## Bi7Sb in R3m, #160
DFT-LDA results
calculated band gap: 0.00 eV

## PbCd3Se4 in R3m, #160
optB88-vdW results
energy of formation: -0.51 eV/atom

## PdCu3 in R-3m, #166
r2SCAN meta-GGA results
density: 9.820 g/cm³
mean distance to the nearest neighbour: 2.521 Å
lattice constant a: 8.208 Å
lattice constant c: 2.583 Å
mean distance from the Pd site to its 8 nearest neighbours: 2.536 Å

## AgRuHfY in P4mm, #99
PBEsol+DMFT results
calculated band gap: 0.00 eV

## Ta5Cr in C2/m
PET-OMat-S (machine-learned potential) results
lowest optical phonon at the zone centre (negative if imaginary): 88.88 cm⁻¹

## AgCuB2S4 in I-4, #82, under biaxial strain of +2.4% in the (100) plane, other dimensions fixed
GGA-PBEsol results
lowest optical phonon at the zone centre (negative if imaginary): 65.70 cm⁻¹

## CaAsS3 in R-3
PET-OMAD-S+D3(BJ) (machine-learned potential) results
bulk modulus: 30 GPa

## RhW in Pmma, #51
GGA-PBEsol results
remark: without LO-TO splitting
top optical phonon: 224 cm-1

## ZnPd5As in P4/mmm
r2SCAN meta-GGA results
density: 10.38 g/cm³
mean distance to the nearest neighbour: 2.566 Å
lattice constant a: 3.964 Å
lattice constant c: 6.849 Å
mean distance from the Zn site to its 12 nearest neighbours: 2.772 Å

## orthorhombic ScGdO3, uniaxial strain ∥ [001]: -3%
rigid-ion Morse (force field) results
volume: 12.5 Å³/atom
lab value: unstrained ScGdO3 (Pnma): volume = 12.47 Å³/atom (diffraction)

## AsTaO4 in Cmc2_1, #36
vdW-DF results
volume: 14.1 Å³/atom

## W3Ru2C2N3 in P-6m2, #187, using the Nb2W3C2N3 cell parameters
SCAN results
density of states within about 0.2 eV of the Fermi level: 0.779 states/eV per atom

## CsCl-type AlRh
r2SCAN+SOC results
energy of formation: -1.16 eV/atom
lab value: formation enthalpy = -212.7 kJ/mol (powder, direct synthesis calorimetry)

## WVTe4 in R3m
r2SCAN+rVV10 results
volume: 26.0 Å³/atom

## Ta2GaAlCa2O10 in C2, #5
MACE-MPA-0 (machine-learned potential) results
energy of formation: -3.04 eV/atom

## HgTl2SnI4 in C2/m
r2SCAN meta-GGA results
mean electronic relative permittivity: 6.585
long-wavelength refractive index (mean over directions): 2.566